DFT results

When Ni2BiCuIn8 in P422 is calculated with GGA-PBEsol (remark: without LO-TO splitting), the highest phonon wavenumber at q = 0 (without LO–TO splitting) is 194 1/cm.
We ran rev-vdW-DF2 on cotunnite-type tin(II) chloride in Pnma and found that its calculated minimum vertical band gap is 2.601 eV. Experimentally, SnCl2 (Pnma) has a band gap of 3.9 eV (300 K, diffuse reflectance).
When Sn3SSe3Te2 in P3m1 (P3m1 atomic arrangement with 0% mixed pairs) is calculated with PET-MAD-S 1.6 (machine-learned potential) (remark: doubtful: it includes the strain energy of another functional's geometry), the formation energy per atom is -0.3 eV/atom.
When antiperovskite Cr3SnN is calculated with r²SCAN, the formation energy per atom is -0.2 eV/atom.
When CrRh in Amm2 is calculated with PBEsol+DMFT, the maximum long-time d-shell magnetic moment in the paramagnetic phase is 0.534 μ_B, the max. d-shell μ_inst is 2.124 μ_B and the quasiparticle mass enhancement factor m*/mb is 1.469.
We ran GGA-PBEsol on delafossite ScCuO2 in R-3m ((11-20)-plane biaxial strain: +4.5%) (remark: doubtful) and found that its mh* (harmonic average over directions) is 0.981 m₀.
When Ti2CrRuN4 in P-6m2 is calculated with r²SCAN, the formation energy per atom is -0.7 eV/atom.
When TiRuO3 in R3c is calculated with evGW0@r²SCAN, the calculated minimum vertical band gap is 1.131 eV.
We ran HSE on Co5CuP in P4/mmm and found that its magnetization M is 1.2 Bohr magnetons per atom.
We ran GGA-PBEsol on Hg8Cd2SeS5Te4 in Cm and found that its density is 8.269 g/cc, its average nearest-neighbor distance is 2.558 Å, its lattice constant a is 36.88 Å, its lattice parameter b is 4.101 Å, its lattice parameter c is 6.896 Å and its β (conventional cell) is 96.67 °.
When Ba2CaS3 in P-3m1 is calculated with PET-OMAD-S (machine-learned potential), the polycrystalline shear modulus in the Voigt-Reuss-Hill approximation is 27.70 GPa, the aggregate Young's modulus Y (VRH) is 69.73 GPa, the second-order elastic constant C11 is 79.56 GPa, the second-order elastic constant C12 is 28.36 GPa, the second-order elastic constant C13 is 34.33 GPa and the second-order elastic constant C33 is 80.95 GPa.
When Sr3ZnSb2O9 in P-3m1 is calculated with GGA-PBEsol (remark: doubtful), the mh* (harmonic average over directions) is 0.976 m₀.